Computed values

GFN1-xTB (tight binding) gives a neutral O interstitial in ZrMoSe4 [P-6m2] (24-atom cell) (remark: doubtful: it relaxed to a cell whose proportions differ from the given one's by over 8%) an average DOS within approximately ±0.4 eV of the Fermi level of 0.294 states/eV per atom. PBE+D3 gives the (11-20) facet of indium gallium phosphide (In₃GaP₄) [R3m] (6.1 Å thick film) a conduction band minimum below the vacuum level of 4.53 eV. GGA-PBEsol predicts that the (001) facet of palladium diselenide [Pa-3] (6.3 Å thick film) has a mean distance to the closest neighbouring atom of 2.463 Å, a vertical distance between the film's topmost and bottommost nuclei of 4.631 Å and a shortest nearest-neighbor distance of 2.438 Å. GGA-PBEsol predicts that the (11-20) surface of Al5P3As2 [R3m] (3.9 Å film) has a conduction band minimum below the vacuum level of 3.83 eV. GGA-PBE gives a neutral Sb-on-Ta antisite in TaSbO5 [Pm] (28-atom cell, from the pure elements) (remark: doubtful: it includes the strain energy of another functional's geometry) an energy of formation of 5.77 eV. LDA gives an ultrathin sheet of tungsten molybdenum selenide (WMoSe₄) [Pmma] (2 ML) (remark: doubtful) an electron effective mass m* of 0.70 m0. r2SCAN+D3(BJ) gives the (100) facet of zirconium titanate [I-4m2] (3.9 Å thick film) a theoretical direct band gap of 4.358 eV. In experiments on bulk ZrTiO4 (alloy, Pbcn), the band gap is 3.65 eV (diffuse reflectance at room temperature). LDA predicts that Nb₄S₃Se₅ [P3m1] (remark: doubtful) has an average DOS within approximately ±0.4 eV of the Fermi level of 0.711 states/eV per atom.